ZnRh2In (space group Fm-3m) by SG4 (remark: without LO-TO splitting) -> highest zone-center phonon 213 cm-1
Zn6Te5S (space group Cm) by PET-MAD-S 1.6+D3(BJ) (machine-learned potential) (remark: without LO-TO splitting) -> highest zone-center phonon 286 cm-1
In4N2PAs (space group I-42m) by r2SCAN meta-GGA (remark: without LO-TO splitting) -> highest zone-center phonon 467 cm-1
CsRbTe (space group P4/nmm) by GGA-PBEsol (remark: without LO-TO splitting) -> highest zone-center phonon 82 cm-1
MgCuGa (space group P-62m) by GGA-PBEsol (remark: without LO-TO splitting) -> highest zone-center phonon 236 cm-1
Ba2HfZrP4 (space group P2/m) by GGA-PBEsol (remark: without LO-TO splitting) -> highest zone-center phonon 314 cm-1
RbK5P2 (space group P3m1), (0001) plane strained biaxially by +1.5%, remaining dimensions unchanged by PET-OMat-S+D3(BJ) (machine-learned potential) (remark: without LO-TO splitting) -> highest zone-center phonon 172 cm-1
Pb4GeSn3 (space group Amm2) by r2SCAN meta-GGA (remark: without LO-TO splitting) -> highest zone-center phonon 189 cm-1
Zn4InGaO7 (space group P6_3/mmc), uniaxial strain ε = +3% along [1-100] by r2SCAN meta-GGA (remark: without LO-TO splitting) -> highest zone-center phonon 635 cm-1
SrCa2Cu (space group P4mm) by GGA-PBEsol (remark: without LO-TO splitting) -> highest zone-center phonon 169 cm-1
CaF2 (space group Fm-3m), -0.75% uniaxial strain along [110] by r2SCAN meta-GGA (remark: without LO-TO splitting) -> highest zone-center phonon 331 cm-1 [measured: unstrained CaF2 (fluorite, Fm-3m): highest zone-centre phonon = 323 cm⁻¹ (single crystal, 300 K, Raman spectroscopy)]
Mg3CaO4 (space group Pmmm) by GGA-PBEsol (remark: without LO-TO splitting) -> highest zone-center phonon 585 cm-1
KZn2BO3Cl2 (space group R32), +1.5% (0001) biaxial strain by HSE06 hybrid DFT (remark: without LO-TO splitting) -> highest zone-center phonon 1258 cm-1
L12 TiPd3, -1% (001) biaxial strain by SevenNet-l3i5 (machine-learned potential) (remark: without LO-TO splitting) -> highest zone-center phonon 218 cm-1
RbAuF6 (space group R-3m), cell parameters taken from CsAuF6 by DFT-LDA (remark: without LO-TO splitting) -> highest zone-center phonon 622 cm-1
tin sesquiselenide (space group P-3m1) by rVV10 (remark: without LO-TO splitting) -> highest zone-center phonon 187 cm-1